DFT results

When alpha-thorium dicarbide in C2/c, #15 is calculated with PBEsol, the average volume per atom is 15.1 Å³ per atom. Experimentally, it has a volume of 14.69 Å³/atom (diffraction).
When D024 Pd3Ti in P63/mmc, #194 is calculated with rev-vdW-DF2, the average volume per atom is 14.8 Å³ per atom. In experiments on Pd3Ti (Pm-3m), the volume is 13.94 Å³/atom (diffraction).